Hg2AgN in P4/mmm was studied in HSE06 hybrid DFT, where its calculated band-gap energy equals 0.00 eV.
Zn3Rb2GeAs4 in C222 (ε_biax = -1% in the (001) plane) was studied in DFT (PBEsol) (remark: doubtful), where its average DOS within approximately ±0.2 eV of the Fermi level equals 0.119 states/eV per atom.
Within PET-OMAD-S (machine-learned potential), TaVSiGe in Pmmm is found to have a lowest zone-centre optic mode frequency (negative when imaginary) of -107.5 cm^-1.
Within DFT (PBE), SnGeSiN4 in Pm (ε_biax = +1.5% in the (100) plane) is found to have a conduction-band effective mass of 0.25 m₀.
Within DFT (PBEsol), NiPtSi in P63/mmc is found to have a cell volume per atom of 12.4 Å^3/atom.
Within DFT (PBEsol), SnRbCsF6 in P3m1 (ε_biax = +1% in the (10-10) plane) is found to have a conduction-band effective mass of 0.66 m₀.
Within MACE-MPA-0 (machine-learned potential), WRe3STe7 in Pm (remark: doubtful: it includes the strain energy of another functional's geometry) is found to have a heat of formation of -0.08 eV per atom.
MoSiC2 in P-4m2 (biaxially strained by +3% in the (001) plane, cell otherwise fixed) was studied in DFT (PBE), where its average DOS within approximately ±0.2 eV of the Fermi level equals 0.696 states/eV per atom, its ⟨vF⟩ equals 3.774 10⁵ m/s, its E_strained − E_unstrained equals 26.21 meV per atom and its half-trace of the in-plane stress tensor (compression negative) equals 11.13 GPa.
Within AM05, Ge3S2Se in P-3m1 (remark: without LO-TO splitting) is found to have a highest optical phonon frequency at Γ of 252 cm^-1.
Within DFT (PBEsol), ZnMg4S5 in C2/m is found to have a heat of formation of -1.34 eV per atom.
CoRh in P-6m2 was studied in DFT (PBEsol) (remark: doubtful: it includes the strain energy of another functional's geometry), where its total energy with respect to the CuPt structure type equals -24.56 meV per atom.
rhombohedral elemental antimony in R-3m was studied in PET-OMat-S (machine-learned potential), where its cell volume per atom equals 32.0 Å^3/atom. Experiment gives Sb (R-3m) a volume of 29.96 Å³/atom (4 K, diffraction).
A nanosheet of NbTaO4 was studied in DFT (PBEsol), where its average DOS within approximately ±0.2 eV of the Fermi level equals 0.555 states/eV per atom.
Within rVV10, MoWSe4 in P-6m2 is found to have a calculated density of 7.677 g/cc, an average distance from each atom to its closest neighbor of 2.577 Å, a unit-cell parameter a of 3.360 Å, a c lattice constant of 13.17 Å and a mean distance d_avg of the 3 nearest atoms from the Se site of 2.577 Å.
titanium(IV) carbide in P63/mmc (biaxially strained by +2% in the (10-10) plane, cell otherwise fixed) was studied in DFT (PBEsol), where its average DOS within approximately ±0.2 eV of the Fermi level equals 0.125 states/eV per atom and its half-trace of the in-plane stress tensor (compression negative) equals 9.074 GPa.
3R-MoSSe in R3m was studied in GFN1-xTB (tight binding) (remark: doubtful: it relaxed to a cell whose proportions differ from the given one's by over 8%), where its calculated smallest valence-to-conduction band gap at the same k-point equals 1.300 eV.
hafnium zirconate in P-4m2 (ε_biax = +3% in the (001) plane) was studied in DFT (PBE) (remark: without LO-TO splitting), where its highest optical phonon frequency at Γ equals 608 cm^-1.
Pd3P in Pnma (uniaxially strained by -1.6% along [010]) was studied in r2SCAN meta-GGA, where its unit-cell parameter a equals 6.088 Å, its b-axis length equals 7.363 Å, its c lattice constant equals 5.222 Å, its calculated density equals 9.937 g/cc, its average distance from each atom to its closest neighbor equals 2.329 Å and its shortest center-to-vertex distance in the Pd coordination polyhedron equals 2.317 Å. In experiments on Pd3P (Pnma), a = 5.971, b = 7.445, c = 5.166 Å (diffraction, on the paper's own axes). In experiments on unstrained Pd3P (Pnma), the density is 10.275 g/cm³ (x-ray).
Within DFT (PBE), Pt2FeCrP2 in P-62m is found to have an average DOS within approximately ±0.4 eV of the Fermi level of 0.610 states/eV per atom, an electron spin polarization in an energy window around EF of -30.73 % and a max. atomic spin moment ms of 2.386 Bohr magnetons.
Sn2Cu3Ni3 in R-3m was studied in MACE-MPA-0 (machine-learned potential), where its cell volume per atom equals 13.6 Å^3/atom.
Within MACE-MPA-0 (machine-learned potential), Ti2Si3C5 in P3m1 is found to have a cell volume per atom of 11.6 Å^3/atom.
Within optB88-vdW, Ag3Sn in Pm-3m is found to have a cell volume per atom of 19.6 Å^3/atom. Measurements on Ag3Sn (Pmmn) find a volume of 18.49 Å³/atom (diffraction).
HgNiF3 in Pm-3m (opposite spins on successive (110) layers) was studied in DFT-LDA, where its net spin moment equals 0.00 μ_B/atom.
Au2Mn in I4/mmm (ε_biax = +0.8% in the (001) plane) was studied in vdW-DF-cx, where its average DOS within approximately ±0.2 eV of the Fermi level equals 0.312 states/eV per atom, its ⟨vF⟩ equals 8.136 10⁵ m/s, its electron spin polarization in an energy window around EF equals -3.54 %, its max. atomic spin moment ms equals 3.847 Bohr magnetons, its E_strained − E_unstrained equals 1.135 meV per atom and its half-trace of the in-plane stress tensor (compression negative) equals 1.441 GPa. As measured, unstrained Au2Mn (CaC2 type, I4/mmm) has an ordered moment of 3 μB (for Mn).